| Formula | Symmetry | Theory | Remark | Result | measured |
|---|---|---|---|---|---|
| ZrCd | P4/nmm | DFT (r2SCAN) | metallic, and in good metals electrons carry most of the heat | κ_el at 300 K from the Wiedemann–Franz relation 24 W/m·K; ratio of bulk to shear moduli (K/G) 2.57; compressional wave velocity 4.13 km/s; S-wave velocity V_S 2.09 km/s; average speed of sound 2.34 km/s; Debye temperature θ_D 249 K; minimum lattice contribution to the thermal conductivity 0.59 W/m·K | - |
| monoclinic copper antimony disulfide | C2/c, no. 15 | hybrid DFT (HSE06) | - | calculated minimum direct band gap 1.99 eV; calculated band gap including spin-orbit coupling 1.89 eV; calculated smallest same-k valence-to-conduction gap with SOC 1.97 eV | CuSbS2 (Pnma): smallest direct gap = 1.45 eV (powder, diffuse reflectance), band gap = 1.4 eV (powder, diffuse reflectance) |
| orthorhombic calcium diselenite | Pbca, no. 61 | r²SCAN shifted to the HSE06 gap | - | optical absorption edge at 1 μm⁻¹ (direct transitions only) 5.20 eV; calculated optical absorption onset relative to E_g 0.30 eV; optical absorption edge at 10 μm⁻¹ (direct transitions only) 5.56 eV; absorption coefficient at 589 nm from direct transitions 0.00 per μm; ideal solar conversion efficiency of a 0.5 micron thick PV cell without phonon-assisted absorption 0.0 % | - |
| orthorhombic Cd3(CO3)(SeO3)(OH)2 | Pnma, no. 62 | r²SCAN+rVV10 | - | conduction-band effective mass 0.88 m0 | - |
| cubic AgRh5S8 | F-43m, no. 216 | DFT (r2SCAN) | - | B_0 117 GPa | - |
| tetragonal InRh3V2 | P4/mmm, no. 123 | r²SCAN with spin–orbit coupling | - | MAE density 0.49 MJ/m³; anisotropy energy E_ani 0.13 meV per magnetic atom | - |
| RbTl2Sn2Cl7 | Imm2 | hybrid DFT (HSE06) | - | calculated bandgap energy 2.86 eV | - |
| monoclinic C4HF3N2O | P2_1/c, no. 14 | r²SCAN+rVV10 shifted to the HSE06 gap | - | long-wavelength index of refraction 1.71; high-frequency dielectric constant ε_∞ 2.94; index of refraction n for 589 nm light 1.76; long-wavelength birefringence 0.305; refractive-index anisotropy at 589 nm 0.324; V-number 21 | - |
| tetragonal MnO8PbS2 | P4_32_12, no. 96 | r²SCAN+U shifted to the HSE06 gap | - | optical absorption edge at 1 μm⁻¹ (direct transitions only) 5.69 eV; calculated optical absorption onset relative to E_g 0.04 eV; optical absorption edge at 10 μm⁻¹ (direct transitions only) 6.53 eV; absorption coefficient at 589 nm from direct transitions 0.00 per μm; ideal solar conversion efficiency of a 0.5 micron thick PV cell without phonon-assisted absorption 0.0 % | - |
| cubic Ir2Nd | Fd-3m, no. 227 | DFT (r2SCAN) | - | unscreened plasma frequency 2.41 eV; Fermi-surface rms average of v_F 3.33 ×10⁵ m/s; product of resistivity and mean free path 30.7 ×10⁻¹⁶ Ω m² | - |
| orthorhombic Ca3PdRh | Fmmm, no. 69 | DFT (r2SCAN) | - | average Bader charge of Ca 1.24 e; average Bader charge of Rh -2.03 e; average Bader charge of Pd -1.71 e | - |
| Sr2Pd4Al3 | Cmce | DFT (r2SCAN) | - | atomic volume 19.4 Å3/atom | - |
| orthorhombic Ba4NiZn3 | Pmm2, no. 25 | DFT (r2SCAN) | - | ΔE_f -0.10 eV atom⁻¹ | - |
| tetragonal Cr4FeV5 | P4/mmm, no. 123 | DFT (r2SCAN) | - | number of electrons in occupied 3d states per V atom 3.9; V 3d-band center vs. E_F (occupied states) -1.70 eV; number of electrons in occupied 3d states per Cr atom 5.2; Cr 3d-band center vs. E_F (occupied states) -1.64 eV; number of electrons in occupied 3d states per Fe atom 6.8; Fe 3d-band center vs. E_F (occupied states) -2.75 eV | - |
| triclinic Nb4ScTa | P-1, no. 2 | DFT (r2SCAN) | - | reflectance at 450 nm 52 %; reflectance at 550 nm 56 %; reflectance at 633 nm 66 %; reflectance at 650 nm 68 % | - |
| tetragonal Ag4AuZn4 | I4/mmm, no. 139 | DFT (r2SCAN) | - | real part of the dielectric function at 633 nm -16; absorptive part ε_2 of the complex permittivity for 633 nm light 12 | - |